Experimentally, unstrained SiO2 (P3221) has a volume of 12.57 Å³/atom (diffraction). Calculations on quartz (SiO2) (space group No. 154) ((0001) biaxial strain, ε = -1%) with BKS (force field) yield a volume of 12.5 Å³/atom. Calculations on InAl2As2Sb (space group No. 44) (under uniaxial strain of +1.6% in the [010] direction) with DFT (LDA) yield a volume of 26.0 Å³/atom. Calculations on CsTlF3 (space group Fm-3m) (-1.6% biaxial strain in the (110) plane) with DFT-PBE yield a volume of 22.7 Å³/atom. Measurements on unstrained Rb2WCl6 (Fm-3m) find a volume of 27.42 Å³/atom (293 K, diffraction). With DFT-PBEsol, we obtain for vacancy-ordered double perovskite Rb2WCl6 ((111) biaxial strain, ε = -3%) a volume of 25.2 Å³/atom.